Computed values

wurtzite AlN (space group P63mc), (0001)-plane biaxial strain: +0.75% / r2SCAN / min. optical phonon freq. at Γ (imag. as negative): 252.2 cm^-1 / average high-frequency dielectric constant: 4.217 / directionally averaged long-wavelength refractive index: 2.054 / signed birefringence (nε − nω): 0.043; vs measured: unstrained AlN (P63mc): electronic permittivity 4.6; unstrained AlN (wurtzite, P63mc): refractive index 2.2 (300 K)
orthorhombic ordered Sc0.75In0.125Al0.125N (space group Pmmm), uniaxial strain ∥ [100]: +1.5% / PET-OMat-S+D3(BJ) (machine-learned potential) / energy relative to the unstrained structure: 2.798 meV/atom / longitudinal stress in uniaxial tension (+) or compression (−): 5.364 GPa
TiO2 (anatase), (001)-plane biaxial strain: -1.2% / GFN1-xTB (tight binding) (remark: doubtful) / directionally averaged hole effective mass (harmonic mean): 1.256 m_e; vs measured: unstrained TiO2 (anatase, I41/amd): hole mass 0.8 m_e
cubic SrTiO3 (space group Pm-3m), same cell size and shape as SrHfO3 / PBE (remark: doubtful) / directionally averaged hole effective mass (harmonic mean): 1.347 m_e
rhombohedral MnBi2Te4 (space group R-3m), uniaxial strain ∥ [11-20]: -4.5% / PBE+D3(BJ) / cell parameter along the c axis: 41.06 Å / density: 7.792 g/cc / avg. NN distance rNN: 2.945 Å / minimum distance from Te to its nearest neighbors: 2.844 Å / maximum first-shell Te–neighbour separation r_max: 3.048 Å / average transverse strain: 1.434 %; vs measured: unstrained MnBi2Te4 (R-3m): a = 4.328, c = 40.912 Å (single crystal, single-crystal X-ray diffraction)
CuZnO2 (space group P-4m2) / PBE / B0: 127 GPa
monoclinic ordered Mg0.375Zn0.625O (space group Pm) / r2SCAN / E_f: -2.14 eV per atom
tetragonal NdOBr (space group P4/nmm) / MACE-MPA-0 (machine-learned potential) (remark: not the ground state) / cell volume per atom: 20.8 Å³ per atom; vs measured: volume 20.49 Å³/atom (diffraction)